DFT results

With r2SCAN meta-GGA, we obtain for substitutional Li on the Fe site (Li_Fe) in iron hemiboride [I4/mcm, tetragonal] (1-in-16 replacement) a density of states within about 0.4 eV of the Fermi level of 0.454 states/eV per atom, a spin polarisation near the Fermi level of -33.87 %, a net spin moment of the cell of 32.86 μB and a largest spin moment on one atom of 2.400 μB.

Calculations on MoLu2O6 [I-42m, tetragonal] with DD-r²SCANH yield a calculated widest gap near the Fermi level of 6.074 eV and a calculated gap between filled and empty levels of 6.074 eV.

With DFT (PBEsol), we obtain for the (010) surface of Ti4Mo3 [Cm] (4.7 Å film) a density of states within about 0.2 eV of the Fermi level of 1.157 states/eV per atom.

With HSE06 hybrid DFT, we obtain for substitutional Hf on the Zr site (Hf_Zr) in WTa2Zr2C5 [C2/m, monoclinic] (1-in-6 replacement) a density of states within about 0.4 eV of the Fermi level of 0.215 states/eV per atom.

With DFT (PBEsol), we obtain for a Ni3Nb(0001) slab [R-3m, rhombohedral] (t_film = 12.8 Å) a density of states within about 0.2 eV of the Fermi level of 0.503 states/eV per atom.

With HSE06 hybrid DFT, we obtain for a ReSrBa2O6(010) slab [C2/m, monoclinic] (t_film = 8.9 Å) (remark: doubtful: the average over energy may be far from the value at the Fermi level itself, and can even change the other way) a density of states within about 0.2 eV of the Fermi level of 0.292 states/eV per atom.

With EAM (force field), we obtain for NiCo5PdPt5 [Cm, monoclinic] a shear modulus (Hill average) of 64.47 GPa, a Young's modulus (Hill average) of 176.8 GPa, a highest zone-centre vibration of the computed cell of 250.7 cm⁻¹, a Poisson's ratio (Hill average) of 0.371, a longitudinal speed of sound in a polycrystal of 4.511 km/s and a transverse speed of sound in a polycrystal of 2.043 km/s.

With DFT (PBEsol), we obtain for BaKSb [P6_3/mmc, hexagonal] an energy of formation of -0.82 eV/atom.

With r2SCAN meta-GGA, we obtain for Pt3Rh [P4/mmm, tetragonal] a lattice constant a of 2.761 Å, a lattice constant c of 7.846 Å, a density of 19.11 g/cm³, a mean distance to the nearest neighbour of 2.733 Å and a shortest distance between two atoms of 2.724 Å.

With DFT (PBEsol), we obtain for substitutional In on the Ga site (In_Ga) in GaCuBe2Te4 [I-42m, tetragonal] (1-in-4 replacement) a substitution energy of 0.23 eV.

With DFT (PBEsol), we obtain for substitutional In on the Si site (In_Si) in Cu2LaGeSi [I4mm, tetragonal] (1-in-5 replacement) a substitution energy of 0.94 eV.

Calculations on HfSiS [P4/nmm, tetragonal] with PET-OMat-S (machine-learned potential) yield a volume of 16.7 Å³/atom. As measured, it has a volume of 16.52 Å³/atom (diffraction).

With r2SCAN meta-GGA, we obtain for GaIn4P5 [I-4, tetragonal] a mean electron mass of 0.08 m_e.

Calculations on a free-standing 2D crystal of Ge8SeS3Te4 with HSE12 (remark: doubtful: it includes the strain energy of another functional's geometry) yield an energy of mixing from Ge2SeTe and Ge2STe as such sheets of -0.177 meV/atom.

Calculations on a (010) film of MgCoGa2 (about 7 Å thick (on the ordered crystal's own axes), with Sn for the outermost Ga) with HSE06 hybrid DFT (remark: doubtful: this k-mesh is coarse for a metal) yield a work function of 4.58 eV.

Calculations on a BaSrZn2SiSn(11-20) slab [P3m1, trigonal] (t_film = 4.4 Å) with r2SCAN meta-GGA yield a surface energy of 0.74 J/m2.

With r2SCAN meta-GGA, we obtain for silicon(IV) oxide [I-42d, tetragonal] a lattice constant a of 4.949 Å and a lattice constant c of 7.313 Å. When it is measured, a = 5.07, c = 7.17 Å (β-cristobalite).

With HISS+SOC, we obtain for the (101) surface of La2Hf2O5Se2 [I4/mmm] (12.0 Å film) a calculated smallest direct gap of 2.938 eV.

With HSE06 hybrid DFT, we obtain for Ca2Pd3Bi [R-3m] a bulk modulus of 76 GPa.

Calculations on NdGdO2 [R-3m, rhombohedral] with rMS-RPBEl yield a net moment of 2.66 μB/atom.

With DFT (PBEsol), we obtain for substitutional N on the O site (N_O) (site 1 of 2) in TaLa2NaO6 [R3, rhombohedral] (1-in-24 replacement) a substitution energy of 5.45 eV.

Calculations on Lu substituting for Y in Y2Pt2Bi [P4/mbm] (1 in 12) with r²SCAN+SOC (remark: doubtful) yield a density of states within about 0.4 eV of the Fermi level of 0.400 states/eV per atom.

Calculations on ZrHf2Mg3N6 [C2/m, monoclinic] with r2SCAN meta-GGA yield a density of 7.458 g/cm³, a mean distance to the nearest neighbour of 2.215 Å, a lattice constant a of 5.518 Å, a lattice constant b of 9.558 Å, a lattice constant c of 5.430 Å and a β of the conventional cell of 109.8 °.

Calculations on substitutional Sc on the Ca site (Sc_Ca) in rock-salt burnt lime [Fm-3m, cubic] (with 6.25% scandium) with DFT-LDA (remark: doubtful: the moment doesn't fit the electron count, so bands are partly filled on this k-mesh) yield a calculated widest gap near the Fermi level of 3.260 eV and a calculated gap between filled and empty levels of 0.000 eV. In the lab, undoped CaO (rock-salt, Fm-3m) shows a band gap of 7.09 eV.

With DFT-LDA, we obtain for an Al4GaCo5(110) slab [P4/mmm, tetragonal] (t_film = 6.0 Å) a work function of 5.00 eV.

Calculations on a Ni7TaAs2(100) slab [I4/mmm, tetragonal] (t_film = 7.3 Å) with HSE06 hybrid DFT yield a calculated band gap of 0.00 eV.

Calculations on the (010) surface of Au4Cu2Zn3 [C2/m] (3.8 Å film) with DFT (PBEsol) yield a surface energy of 1.29 J/m2.

Calculations on a neutral Te vacancy (site 1 of 4) in Pb4SnSeTe4 [I4mm] (30-atom cell) with HSE06 hybrid DFT yield a calculated gap between filled and empty levels of 0.000 eV.

Calculations on substitutional Y on the Hf site (Y_Hf) in Ru7Hf4Ge6 [Im-3m, cubic] (1-in-8 replacement) with DFT (PBEsol) yield a substitution energy of 0.01 eV.

With r2SCAN meta-GGA, we obtain for a neutral V vacancy in ZrVMn4 [F-43m] (24-atom cell) (remark: doubtful) a density of states within about 0.4 eV of the Fermi level of 0.920 states/eV per atom, a spin polarisation near the Fermi level of -9.48 %, a net spin moment of the cell of 27.3 μB and a largest spin moment on one atom of 2.710 μB.

With r2SCAN meta-GGA, we obtain for a neutral vacant In site (Va_In) in InIrY2 [P4/mmm, tetragonal] (32-atom host supercell) a mean outward shift of the defect site's first shell of neighbours of -0.022 Å and a largest shift of a host atom of 0.038 Å.

Calculations on H4MnO2Cl2 [C2/m, monoclinic] with r²SCAN+D3(BJ) (remark: not the ground state) yield a net moment of 0.56 μB/atom.